How well do first-principles methods describe KPrS2 (R-3m)?

Lattice constant a. Experiment gives 4.185 Å (α-NaFeO2 type, X-ray diffraction) and 4.192 Å. Calculations give 4.138 Å with GGA-PBEsol.

Volume. Experiment gives 27.77 Å³/atom (302 K, diffraction). Calculations give 27.92 Å³/atom with HSE, 28.7 Å³/atom with PET-OMat-S (machine-learned potential), 28.77 Å³/atom with CHGNet 0.3.0 (machine-learned potential), 26.79 Å³/atom with GGA-PBEsol, 28.68 Å³/atom with SevenNet-0 (machine-learned potential), 28.76 Å³/atom with MACE-MPA-0 (machine-learned potential), 27.55 Å³/atom with HSEsol, 27.93 Å³/atom with r²SCAN+rVV10, 27.95 Å³/atom with r²SCAN, 28.73 Å³/atom with SevenNet-l3i5 (machine-learned potential) and 28.04 Å³/atom with MS0.

Lattice constant c. In the lab it is 21.75 Å (α-NaFeO2 type, X-ray diffraction) and 21.892 Å. Calculations give 21.68 Å with GGA-PBEsol.